First-principles data

* PdRh3Mg4 (space group I4/mmm): r²SCAN volume per atom 15 Å^3/atom
* Ti3Nb (space group I4/mmm): r²SCAN volume per atom 18 Å^3/atom
* InSc2La8 (space group C2/m): r²SCAN volume per atom 33 Å^3/atom
* Al3RuZr2 (space group P6_3/mmc): r²SCAN volume per atom 17 Å^3/atom
* Ge3Se2I2 (space group C2/m): r2SCAN+rVV10 volume per atom 29 Å^3/atom
* OsCa2Tl3O6 (space group C2/m): r²SCAN volume per atom 16 Å^3/atom
* Zn4NaAs3 (space group P6_3/mmc): r²SCAN volume per atom 20 Å^3/atom; vs experimental value: Zn4NaAs3 (R-3m): volume 20.61 Å³/atom (200 K, diffraction)
* CsRu2O8 (space group R-3m): r²SCAN volume per atom 19 Å^3/atom
* NbMoSi (space group P-62m): r²SCAN volume per atom 15 Å^3/atom
* NpRbCl5 (space group C2/c): r2SCAN+U volume per atom 36 Å^3/atom
* Al2Si2O7 (space group C2/m): r²SCAN volume per atom 10 Å^3/atom
* In2Au2Mg (space group Pmmn): r²SCAN volume per atom 21 Å^3/atom
* Mg4In2Ga (space group Cmcm): r²SCAN volume per atom 23 Å^3/atom
* Sn2InGeTe4 (space group P2/m): r2SCAN+rVV10 volume per atom 30 Å^3/atom
* Pd3Rh2 (space group R-3m): r²SCAN volume per atom 14 Å^3/atom
* Y3Ga4 (space group Cmcm): r²SCAN volume per atom 22 Å^3/atom
* La4CoAl (space group P21/m): r²SCAN volume per atom 29 Å^3/atom
* C22H8F8I4 (space group P-1): r2SCAN+rVV10 volume per atom 14 Å^3/atom; vs experimental value: volume 14.97 Å³/atom (296 K, diffraction)
* TaCr3Ag2S8 (space group Pmna): r²SCAN volume per atom 19 Å^3/atom
* IrLaO4 (space group P2_1/c): r²SCAN volume per atom 13 Å^3/atom
* Al3La2Si2 (space group C2/m): r²SCAN volume per atom 22 Å^3/atom
* TiSc2Se4 (space group C2/m): r²SCAN volume per atom 23 Å^3/atom
* VTlFr2F6 (space group R-3m): r2SCAN+U volume per atom 20 Å^3/atom
* Li2SiOS2 (space group Cmc2_1): r²SCAN volume per atom 17 Å^3/atom